Simulation summary

PET-OMat-S (machine-learned potential) predicts that monoclinic ordered Fe4NiIn0.5Ga1.5 (space group Pm, no. 6) has a G_Hill of 58.09 GPa, an E_Hill of 152.7 GPa, a maximum zone-centre phonon frequency ω_max of the modelled cell of 277.4 cm-1, an energy relative to the composition-weighted average of Fe4NiGa2 and Fe4NiIn2 in their R-3m forms of 12.18 meV atom⁻¹, a Hill-averaged Poisson ratio of 0.314 and a v_L (polycrystal) of 5.055 km s⁻¹. HSE06 gives tin-site arsenic in inverse perovskite Ca3SnO (1/8 substitution) (remark: doubtful) a net spin magnetisation per cell of 1.002 Bohr magnetons. r²SCAN predicts that rhombohedral Sn3PtS7Te (space group R3m, no. 160) has a calculated largest gap near E_F of 0.604 eV and a calculated occupied-unoccupied gap of 0.604 eV. r²SCAN predicts that tetragonal ordered In0.8Ga0.2As (space group I-4, no. 82) has a calculated minimum vertical band gap of 0.215 eV. Experiment gives In0.8Ga0.2As (alloy, zinc blende, F-43m) a band gap of 0.56 eV (film, 77 K, photoluminescence). r2SCAN+rVV10 gives the orthorhombic CrRu3(100) surface (space group Imm2, no. 44) (6.7 Å thick film) (remark: doubtful) a calculated band gap E_g of 0.0 eV. r2SCAN+rVV10 gives arsenic-site aluminum in monoclinic Mn3As (space group P21/m, no. 11) (1/8 substitution) a maximum spin magnetic moment on a single atom of 4.054 Bohr magnetons. BEEF-vdW predicts that tetragonal Nb5Ga3 (space group I4/mcm, no. 140) (remark: doubtful: it includes the strain energy of another functional's geometry) has a ΔH_f of -0.3 eV/atom. As measured, Nb5Ga3 (I4/mcm) has a formation enthalpy of -212 kJ/mol (give or take 0.018, by direct synthesis calorimetry). HSE06 predicts that HfFe6Ga6 (space group Immm) has a DOS near E_F (about ±0.4 eV) of 0.325 states/eV per atom, a degree of spin polarisation around E_F of -19.58 % and a maximum spin magnetic moment on a single atom of 2.897 Bohr magnetons.